{"formula": "rhombohedral Li2PdPt", "sg": "R3m", "xc": "DFT (r2SCAN)", "cell volume per atom [A^3/atom]": 13.6}
{"formula": "rhombohedral ZnCl2 (zinc(II) chloride)", "sg": "R-3m", "xc": "r²SCAN+rVV10", "cell volume per atom [A^3/atom]": 20.9, "experiment": "ZnCl2 (P21/c): volume = 25.10 Å³/atom (diffraction)"}
{"formula": "orthorhombic CaHTeI", "sg": "Pmn2_1", "xc": "r²SCAN+rVV10", "cell volume per atom [A^3/atom]": 31.9}
{"formula": "tetragonal LiAlS2 (lithium aluminum disulfide)", "sg": "I-42d", "xc": "r²SCAN+rVV10", "cell volume per atom [A^3/atom]": 19.6}
{"formula": "ZrIr3B", "sg": "Pm-3m", "xc": "DFT (r2SCAN)", "cell volume per atom [A^3/atom]": 14.3}
{"formula": "hexagonal Li2Si(CN2)3", "sg": "P6_3/mcm", "xc": "DFT (r2SCAN)", "cell volume per atom [A^3/atom]": 9.7}
{"formula": "trigonal Ra2MgF6", "sg": "P-3m1", "xc": "DFT (r2SCAN)", "cell volume per atom [A^3/atom]": 15.3}
{"formula": "tetragonal MgAuIn", "sg": "P4_2/mmc", "xc": "DFT (r2SCAN)", "cell volume per atom [A^3/atom]": 22.5}
{"formula": "trigonal Cs2Au3Zn3", "sg": "P3m1", "xc": "DFT (r2SCAN)", "cell volume per atom [A^3/atom]": 29.3}
{"formula": "rhombohedral K2LiAlH3F3", "sg": "R3m", "xc": "r²SCAN+rVV10", "cell volume per atom [A^3/atom]": 11.8}
{"formula": "Ce2MgNi2", "sg": "P4/mbm", "xc": "DFT (r2SCAN)", "cell volume per atom [A^3/atom]": 20.4}
{"formula": "trigonal Mg3NiPt2Sn3", "sg": "P3m1", "xc": "DFT (r2SCAN)", "cell volume per atom [A^3/atom]": 20.1}
{"formula": "trigonal Mg3Ga4Se9", "sg": "P-3m1", "xc": "r²SCAN+rVV10", "cell volume per atom [A^3/atom]": 23.5}
{"formula": "Sr2Pd2Cd", "sg": "Immm", "xc": "DFT (r2SCAN)", "cell volume per atom [A^3/atom]": 25.4}
{"formula": "NaCaAs", "sg": "P4/nmm", "xc": "DFT (r2SCAN)", "cell volume per atom [A^3/atom]": 24.5}
{"formula": "M-type lutetium orthotantalate", "sg": "C2/c", "xc": "DFT (r2SCAN)", "cell volume per atom [A^3/atom]": 11.8, "experiment": "LuTaO4 (P2/c): volume = 11.92 Å³/atom (diffraction)"}
{"formula": "triclinic ZnTiH2Se4", "sg": "P-1", "xc": "r²SCAN+D4", "cell volume per atom [A^3/atom]": 21.4}
{"formula": "tetragonal PbCl6", "sg": "P4/mmm", "xc": "r²SCAN+rVV10", "cell volume per atom [A^3/atom]": 29.1}
{"formula": "Rb2PbF6", "sg": "P-3m1", "xc": "r²SCAN+rVV10", "cell volume per atom [A^3/atom]": 16.9}
{"formula": "monoclinic Y2AlNbO7", "sg": "Cm", "xc": "DFT (r2SCAN)", "cell volume per atom [A^3/atom]": 14.6}
{"formula": "PbGe4SiTe6", "sg": "P3m1", "xc": "r²SCAN+rVV10", "cell volume per atom [A^3/atom]": 27.9}
{"formula": "tetragonal NaLuF4 (sodium lutetium tetrafluoride)", "sg": "I4_1/amd", "xc": "DFT (r2SCAN)", "cell volume per atom [A^3/atom]": 12.5}
{"formula": "monoclinic SrCdSi2O6", "sg": "C2/c", "xc": "DFT (r2SCAN)", "cell volume per atom [A^3/atom]": 12.7}
{"formula": "tetragonal KIO4 (potassium metaperiodate)", "sg": "I4_1/a", "xc": "DFT (r2SCAN)", "cell volume per atom [A^3/atom]": 17.2, "experiment": "volume = 17.49 Å³/atom (diffraction)"}
{"formula": "orthorhombic HfGeH", "sg": "Cmcm", "xc": "DFT (r2SCAN)", "cell volume per atom [A^3/atom]": 13.4}
{"formula": "hexagonal LaTe (lanthanum monotelluride)", "sg": "P6_3/mmc", "xc": "r²SCAN+rVV10", "cell volume per atom [A^3/atom]": 34.5, "experiment": "LaTe (Fm-3m): volume = 32.91 Å³/atom (diffraction)"}
{"formula": "cubic PtGeP", "sg": "P2_13", "xc": "DFT (r2SCAN)", "cell volume per atom [A^3/atom]": 17.1}
{"formula": "monoclinic Co2V2O7 (cobalt(II) pyrovanadate)", "sg": "P2_1/c", "xc": "r²SCAN+U", "cell volume per atom [A^3/atom]": 11.7, "experiment": "volume = 11.71 Å³/atom (diffraction)"}
{"formula": "tetragonal TiMo", "sg": "P4/nmm", "xc": "DFT (r2SCAN)", "cell volume per atom [A^3/atom]": 16.2}
{"formula": "RuSb", "sg": "P6/mmm", "xc": "DFT (r2SCAN)", "cell volume per atom [A^3/atom]": 19.4, "experiment": "RuSb (Pnma): volume = 18.15 Å³/atom (diffraction)"}
{"formula": "rhombohedral Bi2(CN2)3", "sg": "R-3c", "xc": "DFT (r2SCAN)", "cell volume per atom [A^3/atom]": 18.1}
{"formula": "SbAsSe3", "sg": "R3m", "xc": "DFT (r2SCAN)", "cell volume per atom [A^3/atom]": 26.1}